{"formula": "Hf2SSe2Te", "sg": "Pm, #6", "case": "2D form, 1 layer", "xc": "r²SCAN+rVV10", "computed direct band gap [eV]": 0.506}
{"formula": "anatase HfO2", "case": "(100) slab, 6.0 Å film", "measured": "bulk HfO2 (monoclinic, P21/c): smallest direct gap = 5.61 eV (powder, 300 K, diffuse reflectance)", "xc": "HSE06@PBE", "computed direct band gap [eV]": 6.074}
{"formula": "AuPS4", "sg": "I-4, #82", "case": "(100) slab, 13.1 Å film", "xc": "PBEsol", "computed direct band gap [eV]": 0.492}
{"formula": "ordered Ga0.8Al0.2P", "sg": "Imm2, #44", "case": "(100) slab, 7.8 Å film", "xc": "HSE06@PBE", "computed direct band gap [eV]": 2.029}
{"formula": "cubic BN", "case": "(110) slab, 3.8 Å film", "measured": "BN (hexagonal (layered), P63/mmc): smallest direct gap = 6.42 eV (film, 300 K, photocurrent excitation spectroscopy)", "xc": "GLLB-SC", "computed direct band gap [eV]": 2.696}
{"formula": "AlVC2", "sg": "R3m, #160", "xc": "r²SCAN", "computed direct band gap [eV]": 1.623}
{"formula": "MgSiO3", "sg": "C2/m, #12", "case": "(100) slab, 18.5 Å film", "measured": "bulk MgSiO3 (enstatite, Pbca): band gap = 8.8 eV (300 K, normal-incidence specular reflectance)", "xc": "PBEsol", "computed direct band gap [eV]": 4.591}
{"formula": "ordered In0.5Ga0.5Se", "sg": "P-3m1, #164", "xc": "LDA", "computed direct band gap [eV]": 0.358}
{"formula": "Cd2ZnSTe2", "sg": "Cm, #8", "case": "(010) slab, 6.6 Å film", "xc": "PBE0@PBE", "computed direct band gap [eV]": 3.128}
{"formula": "Si2GeN4", "sg": "P2_1/m, #11", "xc": "PBE", "computed direct band gap [eV]": 3.528}
{"formula": "BiSbSe2Te", "sg": "C2/m, #12", "case": "2D form, 1 layer", "measured": "bulk BiSbSe2Te (alloy, R-3m): band gap = 0.26 eV (5 K, onset of infrared transmittance)", "xc": "PBEsol+D3", "computed direct band gap [eV]": 1.155}
{"formula": "TiSiC2", "sg": "P6_3mc, #186", "case": "(11-20) slab, 4.8 Å film", "xc": "optB88-vdW", "remark": "doubtful: the gap is so narrow that the bands may be crossed or inverted", "computed direct band gap [eV]": 0.317}